OsF5 (P21/c): theory against experiment

### Volume
| source | value | notes |
|---|---|---|
| r²SCAN+rVV10 | 12.96 Å³/atom | calculated |
| expt. | 13.53 Å³/atom | diffraction |
| expt. | 14.18 Å³/atom | diffraction |